SiZr2 [I4/mcm] | TM | volume: 19 Å³/atom [measured: volume 19.29 Å³/atom (diffraction)]
AlGaNP [P3m1], -0.75% uniaxial strain along [11-20] | DFT-HSE06 | volume: 15 Å³/atom
O6SrV2 [C2/m] | MACE-MPA-0 (machine-learned potential) | volume: 18 Å³/atom [measured: O6SrV2 (Pnma): volume 12.49 Å³/atom (diffraction)]
AlCY [Cmcm] | AM05 | volume: 16 Å³/atom
Hf2NS [P6_3/mmc] | DFT-PBEsol | volume: 14 Å³/atom
Ge2SbScSe5 [Cm] | HSE12+SOC | volume: 26 Å³/atom
I3La [Cmcm] | vdW-DF3-opt2 | volume: 39 Å³/atom
AgSbSn [Ima2] | r2SCAN-L | volume: 25 Å³/atom
NbPt [Amm2], +0.5% uniaxial strain along [001] | DFT-r2SCAN | volume: 17 Å³/atom
Fe3ReScTi [R3m] | DFT-PBEsol (remark: not the ground state) | volume: 13 Å³/atom
half-Heusler LaPtBi [F-43m] | HISS+SOC | volume: 27 Å³/atom
CoPt3 [C2/m], +2.4% biaxial strain in the (001) plane | DFT-HSE06 | volume: 15 Å³/atom [measured: unstrained CoPt3 (Pm-3m): volume 14.06 Å³/atom (diffraction)]
BeAg2SnSe4 [I-4] | r2SCAN+D3(BJ) | volume: 24 Å³/atom
PtNi4 [I4/m] | DFT-HSE06 | volume: 12 Å³/atom
ordered WS1.75Se0.25 [Cm] | HSE06+D3(BJ) | volume: 17 Å³/atom
N2PSnTi4 [P-6m2] | vdW-DF3-opt1 | volume: 13 Å³/atom
Hg3S2Te [P3m1] | r2SCAN-L | volume: 30 Å³/atom
AgAu2In [P4/mmm] | SCAN+rVV10 | volume: 18 Å³/atom
ordered In0.625Al0.375Sb [Cm] | BEEF-vdW | volume: 35 Å³/atom
CdZn3S2Se2 [Amm2] | OFR2 | volume: 22 Å³/atom
rhombohedral AlLaO3 [R-3c], +2.4% uniaxial strain along [1-100] | DFT-PBEsol | volume: 11 Å³/atom [measured: unstrained AlLaO3 (R-3c): volume 11.05 Å³/atom (diffraction)]
Cu2InMg3 [P4/mmm] | DFT-r2SCAN | volume: 18 Å³/atom
Co2Ge2In [C2/m] | DFT-HSE06 | volume: 15 Å³/atom
MgRhCu2 [P4/mmm] | TM | volume: 13 Å³/atom
PtSiTi [F-43m], at 3 GPa | DFT-r2SCAN | volume: 17 Å³/atom
La2MgN2 [I4/mmm] | DFT-PBEsol | volume: 19 Å³/atom
NaAlSiO4 [I-4] | SCAN+rVV10 | volume: 13 Å³/atom [measured: NaAlSiO4 (P32): volume 13.44 Å³/atom (300 K, diffraction)]
Li3TaO4 [C2/m] | DFT-PBEsol | volume: 9 Å³/atom [measured: Li3TaO4 (C2/c): volume 9.43 Å³/atom (293 K, diffraction)]
Sc4AsP2Bi [P2/m] | PET-MAD-S 1.6 (machine-learned potential) | volume: 21 Å³/atom
GaLi2Rh [F-43m] | DFT-r2SCAN | volume: 13 Å³/atom [measured: volume 13.72 Å³/atom (diffraction)]
Cd4Hg3S6Se [R3m], at 1 GPa | r2SCAN+rVV10 | volume: 25 Å³/atom
Al2Cd2Se6Zn [P1] | PET-MAD-S 1.6 (machine-learned potential) | volume: 26 Å³/atom